Computed values

In4SiO8 in C2/m, at p = 1.5 GPa; r2SCAN; V/N 12.7 A^3/atom
HfSiTe in P4/nmm, -3% [110] uniaxial strain; PBE+D3(BJ); V/N 20.8 A^3/atom; vs expt.: unstrained HfSiTe (P4/nmm): volume 21.84 Å³/atom (diffraction)
B2 RhAl in Pm-3m; PBEsol; V/N 13.1 A^3/atom
TiO2 in P6222; Buckingham (force field); V/N 21.4 A^3/atom; vs expt.: TiO2 (P42/mnm): volume 10.39 Å³/atom (300 K, diffraction)
elpasolite Cs2NaBiF6 in Fm-3m; PBEsol; V/N 19.1 A^3/atom; vs expt.: volume 19.40 Å³/atom (diffraction)
TiTaAlC in P-6m2; MACE-MPA-0 (machine-learned potential); V/N 14.1 A^3/atom
Heusler TiCo2Mn in Fm-3m; PET-OMat-S (machine-learned potential); V/N 12.5 A^3/atom
SiGe in Cm, +1.2% [010] uniaxial strain; Tersoff (force field); V/N 21.4 A^3/atom
PtAu in P-6m2; PBEsol; V/N 16.0 A^3/atom
CdZnSi4O10 in Amm2; PBEsol; V/N 10.1 A^3/atom
CuCrTe2 in P-4m2, +1% uniaxial strain along [100]; SevenNet-0 (machine-learned potential); V/N 28.0 A^3/atom
Cs2LiGaCl6 in P4/mmm; PBEsol; V/N 25.9 A^3/atom
NbMo3S8 in Pmm2, +4.5% [001] uniaxial strain; PBE+D3(BJ); V/N 18.0 A^3/atom
rock-salt GeC in Fm-3m; LDA; V/N 10.0 A^3/atom
BaPbAsI in Pmm2; PBE; V/N 51.5 A^3/atom
Bi4SSeTe4 in C2/m, at p = 6 GPa; LDA; V/N 28.0 A^3/atom